DFT results

| compound | symmetry | experiment | functional | result |
|---|---|---|---|---|
| CdSc2O4 | Fd-3m | - | PBEsol | polycrystalline shear modulus in the Voigt-Reuss-Hill approximation 57.04 GPa; Young's modulus (Voigt–Reuss–Hill average) 152.2 GPa; elastic stiffness coefficient c11 203.4 GPa; elastic stiffness coefficient c12 128.3 GPa; elastic stiffness coefficient c44 75.49 GPa |
| Cd2SeTe | R3m | - | SevenNet-l3i5 (machine-learned potential) | polycrystalline shear modulus in the Voigt-Reuss-Hill approximation 12.58 GPa; Young's modulus (Voigt–Reuss–Hill average) 33.88 GPa; total-energy difference E − E_P3m1 -5.41 meV per atom; VRH Poisson's ratio 0.347; polycrystalline longitudinal sound velocity 3.150 km s⁻¹; v_t (polycrystal) 1.525 km s⁻¹ |
| β′-ZnAg | Pm-3m | C11 = 101.9 GPa (ultrasonic pulse-echo data of Matsuo 1980), C44 = 54.8 GPa (ultrasonic pulse-echo data of Matsuo 1980) | CHGNet 0.3.0 (machine-learned potential) | polycrystalline shear modulus in the Voigt-Reuss-Hill approximation 4.38 GPa; Young's modulus (Voigt–Reuss–Hill average) 12.91 GPa; elastic stiffness coefficient c11 85.66 GPa; elastic stiffness coefficient c12 82.75 GPa; elastic stiffness coefficient c44 8.75 GPa; VRH Poisson's ratio 0.474 |
| Ag4CuAuIn2 | Pmm2 | - | SevenNet-0 (machine-learned potential) | polycrystalline shear modulus in the Voigt-Reuss-Hill approximation 11.86 GPa; Young's modulus (Voigt–Reuss–Hill average) 34.05 GPa; VRH Poisson's ratio 0.436; polycrystalline longitudinal sound velocity 3.159 km s⁻¹; v_t (polycrystal) 1.063 km s⁻¹; Debye temperature from elastic constants 136.8 K |
| TiSnS4 | P3m1 | - | SevenNet-0+D3(BJ) (machine-learned potential) | polycrystalline shear modulus in the Voigt-Reuss-Hill approximation 17.08 GPa; Young's modulus (Voigt–Reuss–Hill average) 44.56 GPa; elastic stiffness coefficient c11 117.8 GPa; elastic stiffness coefficient c12 42.72 GPa; elastic stiffness coefficient c13 13.20 GPa; elastic stiffness coefficient c33 36.34 GPa |
| CrHfC2 | R-3m | - | SevenNet-0 (machine-learned potential) | polycrystalline shear modulus in the Voigt-Reuss-Hill approximation 110.3 GPa; Young's modulus (Voigt–Reuss–Hill average) 277.5 GPa; elastic stiffness coefficient c11 305.6 GPa; elastic stiffness coefficient c12 102.5 GPa; elastic stiffness coefficient c13 143.6 GPa; elastic stiffness coefficient c33 343.5 GPa |
| CoZn5O6 | P3m1 | - | rigid-ion Morse (force field) | polycrystalline shear modulus in the Voigt-Reuss-Hill approximation 37.85 GPa; Young's modulus (Voigt–Reuss–Hill average) 104.5 GPa; elastic stiffness coefficient c11 205.5 GPa; elastic stiffness coefficient c12 134.9 GPa; elastic stiffness coefficient c13 117.3 GPa; elastic stiffness coefficient c33 168.8 GPa |
| Al2AsSb | R3m | - | MACE-MPA-0 (machine-learned potential) | polycrystalline shear modulus in the Voigt-Reuss-Hill approximation 27.75 GPa; Young's modulus (Voigt–Reuss–Hill average) 72.22 GPa; elastic stiffness coefficient c11 102.0 GPa; elastic stiffness coefficient c12 39.61 GPa; elastic stiffness coefficient c13 37.24 GPa; elastic stiffness coefficient c33 112.9 GPa |